First-principles data

Q: What does DFT-PBEsol give for CoCuMg14O16 in P4/mmm ((001)-plane biaxial strain: -1.5%)?
A: The volume is 9.1 Å³/atom.

Task: estimate the DFT-PBEsol result for HfNbC2 in P4/mmm (+4.5% biaxial strain in the (001) plane).
Answer: calculated band gap 0.00 eV

Task: estimate the HSEsol result for NbTaO5 in Pm ([001] axis strained by +2%, remaining dimensions unchanged).
Answer: calculated smallest direct gap 4.194 eV

Task: estimate the PBE+D2 result for CaMn2S3 in P-3m1 (remark: doubtful: it includes the strain energy of another functional's geometry).
Answer: formation energy -1.11 eV/atom

Q: What does DFT-PBE give for Sn2PbSrO6 in P4/mmm?
A: The formation energy is -1.76 eV/atom.

Task: estimate the GFN1-xTB (tight binding) result for TiVCN in P4/mmm.
Answer: shear modulus (Hill average) 113.9 GPa, Young's modulus (Hill average) 294.3 GPa, elastic constant C11 374.9 GPa, elastic constant C12 200.3 GPa, elastic constant C13 136.0 GPa and elastic constant C33 429.1 GPa

Q: What does DFT-PBE give for Ni6V7C8 in P6/m?
A: The volume is 9.8 Å³/atom.

Q: What does SevenNet-0 (machine-learned potential) give for CuBe3O4 in Amm2?
A: The volume is 8.4 Å³/atom.

Task: estimate the rigid-ion Morse (force field) result for cubic calcium titanium trioxide (P = 3 GPa).
Answer: volume 11.2 Å³/atom
In experiments on CaTiO3 (Pnma) at ambient pressure, the volume is 11.17 Å³/atom (298 K, diffraction).

Q: What does MACE-MPA-0 (machine-learned potential) give for AgCo in P4mm?
A: The formation energy is 0.31 eV/atom.

Task: estimate the MACE-MPA-0 (machine-learned potential) result for BaPbHf2O6 in P4/mmm (remark: without LO-TO splitting).
Answer: highest zone-center phonon frequency 737 cm-1

Q: What does DFT-PBE give for CsCl-type LaAg in Pm-3m ((001)-plane biaxial strain: +1%)?
A: The density of states within about 0.2 eV of the Fermi level is 1.100 states/eV per atom, the mean Fermi velocity is 4.384 10⁵ m/s, the energy relative to the unstrained cell is 0.499 meV/atom and the mean in-plane stress, positive in tension is 0.238 GPa.

Task: estimate the DFT-r2SCAN result for tolbachite (copper dichloride) (shear strain of +4.5% between the [100] and [010] directions).
Answer: largest spin moment on one atom 0.562 μB
In the lab, CuCl2 (C2/m) shows an ordered moment of 0.5 μB (for Cu, at 2 K, by neutron diffraction, on a powder).

Q: What does DFT-PBE give for rocksalt titanium(III) nitride (+2% equibiaxial strain in (001), other strain components zero)?
A: The mean distance to the nearest neighbour is 2.126 Å, the shortest distance from N to its first shell of neighbours is 2.126 Å and the longest distance from N to its first shell of neighbours is 2.168 Å.

Task: estimate the DFT-PBEsol result for Cu4RbTe3 in P4/mmm ((001)-plane biaxial strain: +3%).
Answer: volume 23.3 Å³/atom

Q: What does LAK give for MoAlN2 in P6_3/mmc?
A: The density of states within about 0.2 eV of the Fermi level is 0.291 states/eV per atom.